DFT results

## BiErSr2O6 (P2_1/c)
r2SCAN results
lattice thermal conductivity along the most conductive direction at 300 K (BTE, r2SCAN): 4.11 W/(m·K)

## Ba5Bi3O11 (Amm2)
r2SCAN+rVV10 results
net magnetic moment μ: 0.00 μB per atom

## Au2Mg3Ca (Pmc2_1)
r2SCAN results
ρ: 6.52 g/cm³
E_hull (compound itself excluded from the hull): 14 meV atom⁻¹
energy of cohesion: 2.92 eV/atom
electronic DOS g(EF): 0.41 per eV per atom

## Ti2Sr5N6 (C2/c)
r2SCAN+rVV10 results
shear modulus μ: 31 GPa
elastic modulus (E): 82 GPa

## CuB4O7 (Cmcm)
r2SCAN+U results
min ω_opt(Γ): 145 cm⁻¹

## lanthanum(III) tungstate (C2/c)
r2SCAN results
ρ: 6.56 g/cm³
E_hull (compound itself excluded from the hull): -1 meV atom⁻¹
energy of cohesion: 6.74 eV/atom
measured: density 6570 kg/m³

## Na2Ge2S5 (Cmcm)
r2SCAN+rVV10 results
cell volume per atom: 23.8 Å³/atom
measured: volume 24.11 Å³/atom (diffraction)

## ordered Mg0.2Hg0.8S(001) (I-4m2)
r2SCAN results
E_surf: 0.19 J m-2

## CdCu2GeTeSe3 (Cm)
r2SCAN with independent particles and HSE06's gap, at long wavelengths results
Δn(ω→0) in the IPA: 0.194
static refractive index in the independent-particle approximation: 3.22

## As2TeSe2 (C2/m)
AMSET without the carriers' screening of phonons (r2SCAN's bands fitted to HSE06's, with spin-orbit coupling) results
AMSET-predicted Seebeck coefficient α at 600 K for 10¹⁹ cm⁻³ electron doping: -276 μV K⁻¹
1/τ_POP (electrons, pure crystal, 600 K): 86.9 per ps
POP share of the total electron scattering rate at 600 K (pure crystal): 89 %

## AlInLi2Te4 (I-4), temperature: 300, mass of: Li, mass: 63.5
Boltzmann equation in r2SCAN, with Li's mass set to 63.5 results
share of κ_lat due to interband phonon tunnelling at 300 K (r2SCAN, Boltzmann equation, mass substitution on one element): 1.83 %
four-phonon contribution to the total scattering rate of heat-carrying phonons at 300 K with one element's mass modified (BTE, r2SCAN): 16.0 %
Λ50 at 300 K (phonon BTE, r2SCAN, mass of one element changed): 88.4 nm
BTE-calculated LTC along the a axis at 300 K using r2SCAN with one element assigned a different mass: 2.94 W/(m·K)
r2SCAN lattice thermal conductivity κ_lat in the b direction at 300 K from the Boltzmann transport equation with one element's mass altered: 2.94 W/(m·K)
phonon thermal conductivity in the c direction at 300 K from the BTE with r2SCAN force constants and one element assigned a different mass: 3.72 W/(m·K)

## monoclinic arsenic triselenide
r2SCAN+rVV10 results
formation energy: -0.14 eV/atom
measured: formation enthalpy -85.9 kJ/mol (at 298 K, by fluorine combustion calorimetry)